Calculations on Zn3STe2 [F222] with PBE (remark: doubtful) yield a static ε_r of 11.8.
With PBE, we obtain for Be2ZnCdSe3Te [Pmm2] (remark: doubtful) a static ε_r of 10.5.
With PBE, we obtain for Al4PSb2As [Cm] (remark: doubtful) a static ε_r of 12.6.
As measured, SrTiO3 (I4/mcm) has a static permittivity of 20000 (tetragonal perovskite, 4 K, low-temperature saturation value, quantum paraelectric). With LDA, we obtain for tetragonal SrTiO3 [I4/mcm] (remark: doubtful) a static ε_r of 310.2.
With PBEsol, we obtain for trisodium oxybromide antiperovskite a static ε_r of 9.6.
Measurements on LaOCl (P4/nmm) find a static permittivity of 10.8 (nanostructure, along c). With PBE, we obtain for matlockite-type lanthanum oxychloride a static ε_r of 17.8.
With PBE, we obtain for chalcopyrite AgAlS2 [I-42d] a static ε_r of 8.4.
Calculations on YNbO4 [P2/c] with PBEsol yield a static ε_r of 17.2.
Calculations on NaBiTiSnO6 [R3] with PBEsol yield a static ε_r of 46.2.
With LDA, we obtain for CdZnTe₂ [P-4m2, #115] (remark: doubtful) a static ε_r of 11.9.
With PBEsol, we obtain for Ga₄ZnMgO₈ [F-43m, #216] a static ε_r of 10.6.
With PBEsol, we obtain for SiGe₂N₄ [P2₁/m, #11] a static ε_r of 9.4.
Calculations on Ti₃HfO₈ [Amm2, #38] with PBEsol (remark: doubtful) yield a static ε_r of 37.3.
With PBEsol, we obtain for SnTiGeSiO₈ [P1, #1] a static ε_r of 5.5.
With PBE, we obtain for hafnium germanate (HfGeO₄) [Cmmm, #65] (remark: doubtful) a static ε_r of 21.9.
Calculations on Al₂AsSb [Cm, #8] with PBE (remark: doubtful) yield a static ε_r of 13.0.